1. monoclinic ordered AgAlSe<sub>1.5</sub>Te<sub>0.5</sub> [C2]: PET-OMAD-S (machine-learned potential) Θ<sub>D</sub> (elastic) 204.2 K
2. monoclinic CaTeO<sub>4</sub> [P2/c]: hybrid DFT (HSE06) calculated lowest direct band-gap energy E<sub>dir</sub> 3.986 eV, hole effective mass (harmonic mean over directions) 3.156 m0, VRH shear modulus G 53.26 GPa, Young's modulus (Voigt–Reuss–Hill average) 137.4 GPa, isotropic Poisson ratio (VRH) 0.290, polycrystalline P-wave velocity 6.082 km/s
3. orthorhombic ordered Mg<sub>0.2</sub>Cd<sub>0.8</sub>Te<sub>0.2</sub>S<sub>0.8</sub> [Imm2]: PET-OMat-S (machine-learned potential) bulk modulus 49 GPa
4. orthorhombic ordered Ga<sub>2</sub>S<sub>2</sub>Te<sub>0.5</sub>Se<sub>0.5</sub> [Imm2]: DFT (r2SCAN) average κ<sub>L</sub> at 300 K 4.273 W/(m K), mean κ<sub>lat</sub> of the monoisotopic crystal at T = 300 K 4.340 W/(m K)
5. TaMo5 [Cmmm]: DFT (r2SCAN) (remark: without LO-TO splitting) highest optical phonon frequency at Γ 276 cm⁻¹
6. trigonal ScSnIO<sub>6</sub> [P312]: hybrid DFT (HSE06) (remark: without LO-TO splitting) highest optical phonon frequency at Γ 699 cm⁻¹
7. TaNO [C2/m], +2.4% biaxial strain in the (100) plane: HSE06+BSE refractive index at 589 nm including excitonic effects 2.816
8. tetragonal NiGe [P4/nmm]: DFT (r2SCAN) ρ(300 K) 10.5 μΩ·cm; vs measured: NiGe (Pnma): resistivity 22 μΩ cm (film, 295 K)
9. SiO2 [R32], at 5 GPa: DFT (PBEsol) calculated bandgap 5.60 eV; vs measured: SiO2 (hexagonal, P3121) at ambient pressure: band gap 8.9 eV (direct)
10. monoclinic ordered Sc<sub>0.375</sub>In<sub>0.375</sub>Al<sub>0.125</sub>Ga<sub>0.125</sub>N [P2/m]: PET-OMat-S (machine-learned potential) average volume per atom 11.5 Å³ per atom
11. tetragonal Ca<sub>4</sub>Mg [I4/m]: hybrid DFT (HSE06) density of states within about 0.2 eV of the Fermi energy 0.775 states/eV per atom, VRH shear modulus G 8.28 GPa, Young's modulus (Voigt–Reuss–Hill average) 21.74 GPa, single-crystal elastic constant C11 31.75 GPa, single-crystal elastic constant C12 11.10 GPa, single-crystal elastic constant C13 13.61 GPa
12. SrCaPbSnO6 [Pc]: hybrid DFT (HSE06) formation energy from the elements -1.99 eV/atom
13. tetragonal ordered Pt<sub>2</sub>Ge<sub>0.5</sub>Si<sub>0.5</sub> [P4/mmm]: DFT (PBEsol) density of states within about 0.2 eV of the Fermi energy 0.266 states/eV per atom, VRH shear modulus G 64.57 GPa, Young's modulus (Voigt–Reuss–Hill average) 175.9 GPa, single-crystal elastic constant C11 292.8 GPa, single-crystal elastic constant C12 215.7 GPa, single-crystal elastic constant C13 171.8 GPa
14. rhombohedral Pb<sub>4</sub>CdSe<sub>2</sub>Te<sub>3</sub> [R3m]: GFN1-xTB (tight binding) single-crystal elastic constant C44 45.14 GPa, isotropic Poisson ratio (VRH) 0.334, polycrystalline P-wave velocity 3.630 km/s, polycrystalline transverse sound velocity 1.812 km/s, Θ<sub>D</sub> (elastic) 199.0 K
15. rhombohedral ScGaO<sub>3</sub> [R32]: DFT (PBEsol) bulk modulus 201 GPa
16. tetragonal Mn<sub>2</sub>CoZn [P4mm]: WC magnetization M 1.66 μ_B/atom
17. SnSiGe2 [P-4m2]: PBEsol on HSE06 bands+SOC one-third of the trace of the electron mobility tensor at 300 K 3219 cm²/Vs, mobility of electrons within the basal plane at T = 300 K 2923 cm²/Vs, μ<sub>e</sub>,∥c (300 K) 3812 cm²/Vs, hole mobility at 300 K averaged over x, y and z 3188 cm²/Vs, basal-plane hole mobility at 300 K 3412 cm²/Vs
18. orthorhombic CsAuTe [Cmcm]: r²SCAN0 calculated lowest direct band-gap energy E<sub>dir</sub> 3.502 eV
19. orthorhombic ordered In<sub>0.25</sub>Ga<sub>0.5</sub>Al<sub>0.25</sub>Sb [Amm2], -1% biaxial strain in the (100) plane: B3LYP calculated lowest direct band-gap energy E<sub>dir</sub> 1.101 eV
20. trigonal Mo<sub>3</sub>AlNi<sub>2</sub> [P3m1]: hybrid DFT (HSE06) (remark: without LO-TO splitting) highest optical phonon frequency at Γ 376 cm⁻¹
21. rhombohedral Al<sub>2</sub>CO [R-3m], at 3 GPa: DFT (r2SCAN) relative volume variation -1.419 %
22. PdNiSi [P4/nmm]: hybrid DFT (HSE06) average volume per atom 12.5 Å³ per atom
23. orthorhombic CaMgSeS [Amm2]: revTPSS average volume per atom 24.0 Å³ per atom
24. tetragonal PdIn<sub>2</sub> [I4/mcm]: mBEEF formation energy from the elements -0.46 eV/atom